Al₁₂W (Im3̄) / rev-vdW-DF2 / formation energy: -0.09 eV per atom
3C-SiC (F4̄3m) / RPBE//rev-vdW-DF2 (remark: not checked against measurements) / formation energy: -0.18 eV per atom; vs measured: formation enthalpy -65.3 kJ/mol (β, cubic, 298 K)
MoBr3 (P63/mcm) / optB88-vdW//rev-vdW-DF2 (remark: not checked against measurements; has imaginary modes; open d shells are described poorly without a U) / formation energy (from solid Mo and Br₂ gas): -0.86 eV per atom
AlIr (Pm3̄m) / r2SCAN+rVV10 on rescaled r2SCAN geometries / formation energy: -1.06 eV per atom; vs measured: formation enthalpy -185.5 kJ/mol (powder, direct synthesis calorimetry)
TaCl₄ (C2/m) / RPBE//rev-vdW-DF2 (remark: not checked against measurements) / formation energy: -1.23 eV per atom; vs measured: formation enthalpy -705 kJ/mol (monoclinic, 298 K)
Nb₂B₃ (Cmcm) / RPBE//rev-vdW-DF2 (remark: not checked against measurements) / formation energy: -0.77 eV per atom
Nb₄N₅ (I4/m) / optB88-vdW//rev-vdW-DF2 (remark: not checked against measurements) / formation energy: -1.23 eV per atom
orthorhombic WP / RPBE//rev-vdW-DF2 (remark: not checked against measurements) / formation energy (from solid W and black phosphorus): -0.36 eV per atom
ZrCl₃ (P6₃/mcm) / rev-vdW-DF2 (remark: not checked against measurements; has imaginary modes; open d shells are described poorly without a U) / formation energy: -1.93 eV per atom; vs measured: ZrCl3 (phase not stated): formation enthalpy -719.6 kJ/mol
Ti₃O (P3̄1c) / r2SCAN+rVV10//rev-vdW-DF2 (remark: not checked against measurements) / formation energy: -1.58 eV per atom
γ-TiH (P4₂/mmc) / RPBE//rev-vdW-DF2 (remark: not checked against measurements) / formation energy: -0.30 eV per atom
MoP (P6̄m2) / DFT-r2SCAN / formation energy: -0.71 eV per atom
HfB2 (P6/mmm) / RPBE on r2SCAN geometries / formation energy: -0.98 eV per atom; vs measured: formation enthalpy -80 kcal/mol (298 K)
Ni12P5 (I4/m) / rev-vdW-DF2 (remark: not checked against measurements; has imaginary modes) / formation energy (from solid Ni and black phosphorus): -0.48 eV per atom
Al₃Cu₂ (P3̄m1) / RPBE//rev-vdW-DF2 / formation energy: -0.15 eV per atom
beta-Ta₂H / r2SCAN+rVV10//rev-vdW-DF2 (remark: not checked against measurements) / formation energy: -0.20 eV per atom; vs measured: Ta2H (phase not stated): formation enthalpy -32.6 kJ/mol (single crystal, 298 K)
AlN / rev-vdW-DF2 (remark: not checked against measurements) / formation energy: -1.55 eV per atom; vs measured: formation enthalpy -76.5 kcal/mol (298 K)
Ni2Al3 (P-3m1) / r2SCAN+rVV10 on rescaled r2SCAN geometries / formation energy: -0.64 eV per atom; vs measured: formation enthalpy -67.5 kcal/mol (298 K)
β′-MoO₃ (P2₁/c) / optB88-vdW//rev-vdW-DF2 (remark: not checked against measurements) / formation energy: -2.14 eV per atom; vs measured: MoO3 (Pnma): formation enthalpy -745.3 kJ/mol (298 K, Kubaschewski thermochemical tables)
B20 CoSi (P213) / rev-vdW-DF2 in VASP / formation energy: -0.59 eV per atom; vs measured: formation enthalpy -100 kJ/mol (298 K)
AlRh (Pm3̄m) / DFT-r2SCAN / formation energy: -1.17 eV per atom; vs measured: formation enthalpy -212.7 kJ/mol (powder, direct synthesis calorimetry)
Pd₅B₂ (C2/c) / optB88-vdW//rev-vdW-DF2 (remark: not checked against measurements; counts from a falsely ferromagnetic state of an element) / formation energy: -0.22 eV per atom; vs measured: formation enthalpy -179.3 kJ/mol (Mn5C2 type)
Ti₇Br₁₆ (Pnnm) / optB88-vdW//rev-vdW-DF2 (remark: not checked against measurements; has imaginary modes; open d shells are described poorly without a U) / formation energy (from solid Ti and Br₂ gas): -1.50 eV per atom
Ta₃N₅ (Cmcm) / optB88-vdW//rev-vdW-DF2 (remark: not checked against measurements) / formation energy: -1.23 eV per atom; vs measured: formation enthalpy -849.8 kJ/mol (powder, high-temperature oxide melt drop solution calorimetry)
Mo₃B₂ (P4/mbm) / RPBE//rev-vdW-DF2 (remark: not checked against measurements) / formation energy: -0.38 eV per atom
Pd5Al3 (Pbam) / optB88-vdW//rev-vdW-DF2 (remark: counts from a falsely ferromagnetic state of an element) / formation energy: -0.84 eV per atom
hexagonal VB₂ / RPBE//rev-vdW-DF2 (remark: not checked against measurements) / formation energy: -0.73 eV per atom; vs measured: formation enthalpy -203.8 kJ/mol (hexagonal, 298 K)
Ni₅P₄ (P6₃mc) / optB88-vdW//rev-vdW-DF2 (remark: not checked against measurements) / formation energy (from solid Ni and black phosphorus): -0.45 eV per atom
HgI2-type ZnCl₂ / RPBE//rev-vdW-DF2 (remark: not checked against measurements; has imaginary modes) / formation energy: -1.11 eV per atom; vs measured: ZnCl2 (phase not stated): formation enthalpy -416 kJ/mol (298 K)
MoZn7 (Fm-3m) / RPBE//rev-vdW-DF2 (remark: not checked against measurements) / formation energy: 0.00 eV per atom
ZrBr₂ (R3̄) / RPBE//rev-vdW-DF2 (remark: not checked against measurements; has imaginary modes; open d shells are described poorly without a U) / formation energy (from solid Zr and Br₂ gas): -1.20 eV per atom
Zn₁₆Nb (Cmcm) / rev-vdW-DF2 (remark: not checked against measurements) / formation energy: -0.04 eV per atom